| crystal | space group | system | functional | remark | result | experiment |
|---|---|---|---|---|---|---|
| TiV2MoO6 | R3, #146 | biaxially strained by -1.2% in the (11-20) plane | r2SCAN meta-GGA | doubtful | c lattice constant 14.13 angstrom; mass per unit volume 5.475 g/cm3; out-of-plane strain normal to (11-20) 1.917 % | - |
| ilmenite-type magnesium metagermanate | - | - | MACE-MPA-0 (machine-learned potential) | - | atomic volume 10 Å³ per atom | volume = 9.67 Å³/atom (diffraction) |
| B1 magnesium selenide | - | -3% strain applied along the [111] axis | PBEsol+D3 | - | strain energy E_s 6.433 meV/atom; applied uniaxial stress (σ > 0 for tension) -3.319 GPa | - |
| TaNbCo3Cu | R3m, #160 | - | DFT-LDA | - | electronic DOS in a window of about ±0.2 eV centered on the Fermi energy 1.168 states/eV per atom | - |
| Se | Cmme | - | BEEF-vdW | - | atomic volume 36 Å³ per atom | Se (P21/c): volume = 30.28 Å³/atom (diffraction) |
| Pt4GaGe | P4/mmm, #123 | - | DFT (PBEsol) | - | electronic DOS in a window of about ±0.2 eV centered on the Fermi energy 0.164 states/eV per atom; Voigt–Reuss–Hill shear modulus 68.52 GPa; Young's modulus E in the Hill approximation 184.9 GPa; C11 290.7 GPa; C12 174.4 GPa; C13 147.5 GPa | - |
| Rb2CaMgBi2 | P-4m2, #115 | - | AM05+SOC | - | computed band gap 0.1 eV | - |
| Pb2Si3 | C2/m, #12 | - | PET-OMat-S (machine-learned potential) | - | E_form 0.3 eV/atom | - |
| Cs2TeCl4I2 | I4/mmm, #139 | - | HSE06 hybrid DFT | - | computed band gap 2.3 eV | - |
| SrMg2AsBi | P3m1, #156 | with the lattice vectors of CaMg2AsBi | WC | - | computed band gap 0.7 eV | - |
| Li3UO4 | I4/mmm, #139 | - | OFR2 | - | atomic volume 10 Å³ per atom | - |
| zinc silicon diphosphide (ZnSiP2) | P-4m2, #115 | - | HSE06 hybrid DFT | - | atomic volume 19 Å³ per atom | - |
| LiFeF6 | R-3 | - | HSE06 hybrid DFT | - | maximum site-projected spin moment 2.595 Bohr magnetons | - |
| PtCu3Ag2 | P-3m1, #164 | with the lattice vectors of NiCu3Ag2 | HSE06 hybrid DFT | - | electronic DOS in a window of about ±0.2 eV centered on the Fermi energy 0.248 states/eV per atom | - |
| L12 Ni3Pd | Pm-3m, #221 | - | EAM (force field) | without LO-TO splitting | top zone-centre optical mode 280 cm^-1 | - |
| PbCd4Se5 | Imm2 | +5.4% shear strain between [100] and [010] | DFT (PBEsol) | - | strain energy E_s 1.749 meV/atom; shearing stress 0.347 GPa | - |